DFT results

cubic cadmium(II) oxide (CdO) in Pm-3m, pressure: 12 GPa by GGA-PBEsol => volume per atom 11 Å³/atom; vs observed: CdO (Fm-3m) at ambient pressure: volume 12.94 Å³/atom (diffraction)
Tl2TeCl4Br2 in I4/mmm, on the lattice of Cs2TeCl4Br2 by HSE06 hybrid DFT => calculated E_g^dir 3.366 eV
hexagonal TaRh3 in P63/mmc by DFT-LDA => electronic DOS in a window of about ±0.2 eV centered on the Fermi energy 0.666 states/eV per atom
orthorhombic strontium molybdate(IV) (SrMoO3) in Imma, -0.8% (001) biaxial strain by r2SCAN meta-GGA => electronic DOS in a window of about ±0.4 eV centered on the Fermi energy 0.377 states/eV per atom, strain energy per atom 1.486 meV atom⁻¹, mean in-plane normal stress in the tension-positive convention -2.372 GPa
rhombohedral Nb2AuAl3 in R-3m by GGA-PBEsol => volume per atom 16 Å³/atom
Ti2N2Te in P-3m1 by r2SCAN meta-GGA => ΔE_f -1.3 eV atom⁻¹
monoclinic Cu2SnTe3 in Cm, Imm2 site ordering by WC => electronic DOS in a window of about ±0.4 eV centered on the Fermi energy 0.261 states/eV per atom
Sc3BiTe2 in Immm by r2SCAN meta-GGA => ΔE_f -1.1 eV atom⁻¹